When cubic CoMoVTi (space group F-43m) is calculated with DFT-PBEsol, the lowest optical phonon at the zone centre (negative if imaginary) is 221.3 cm⁻¹.

When hexagonal Pt2YGe (space group P63/mmc) is calculated with HSE03, the density of states within about 0.4 eV of the Fermi level is 0.311 states/eV per atom.

We ran r²SCAN50 on monoclinic ordered Cd0.2Hg0.2Mg0.5Zn0.1Se (space group Pm) and found that its calculated band gap is 3.8 eV.

When hexagonal AlRhU (space group P-62m) is calculated with DFT-PBEsol, the lattice constant a is 6.709 Å and the lattice constant c is 4.135 Å. Experimentally, it has a = 6.965 Å.

We ran SOGGA on the rhombohedral Ni4MgP2 (11-20) surface (space group R-3m) (t_film = 7.5 Å) (remark: doubtful: it includes the strain energy of another functional's geometry) and found that its surface energy is 1.7 J/m².

We ran PET-MAD-S 1.6 (machine-learned potential) on monoclinic Nb2Ta3Se4 (space group Cm) and found that its bulk modulus is 121 GPa.

We ran r²SCAN+SOC on a neutral vacant copper site in tetragonal CuTlF3 (space group I4/mcm) (30-atom host supercell) (remark: doubtful: the average over energy may be far from the value at the Fermi level itself, and can even change the other way) and found that its density of states within about 0.4 eV of the Fermi level is 0.315 states/eV per atom.

When the tetragonal Ni2Ir (001) surface (space group I4/mmm) (t_film = 10.3 Å) is calculated with r²SCAN+rVV10, the calculated band gap is 0.0 eV.

We ran DFT-r2SCAN on tetragonal Pt5ZrAs (space group P4/mmm) and found that its density of states within about 0.4 eV of the Fermi level is 0.398 states/eV per atom.

When the tetragonal Nb3Ti4 (101) surface (space group I4/mmm) (t_film = 9.7 Å) is calculated with r²SCAN+D3(BJ), the surface energy is 2.5 J/m².

When GeCSi6 (space group Cmm2) is calculated with r²SCAN+rVV10, the density of states within about 0.4 eV of the Fermi level is 0.058 states/eV per atom.

When MgAlInSnO6 (space group R3) is calculated with OFR2, the electron effective mass is 0.26 electron masses.

When the hexagonal Al3Ni2CoZr3 (10-10) surface (space group P-62m) (t_film = 5.9 Å) is calculated with DFT-HSE06 (remark: doubtful: it includes the strain energy of another functional's geometry), the surface energy is 2.2 J/m².

We ran DFT-r2SCAN on the (10-10) surface of Mg3Y4Bi (space group R-3m) (7.7 Å film) and found that its work function is 3.2 eV.

When a selenium-on-phosphorus substitution in rhombohedral HgAsP (space group R3m) (1 out of 16) is calculated with DFT-PBEsol, the lattice constant a is 3.415 Å, the lattice constant c is 20.72 Å, the mean distance from the doped site to its 3 nearest neighbours is 2.555 Å and the change in volume per atom is -3.523 %.

We ran DFT-PBEsol on the tetragonal W5Nb4 (100) surface (space group I4/mmm) (t_film = 4.8 Å) and found that its work function is 4.0 eV.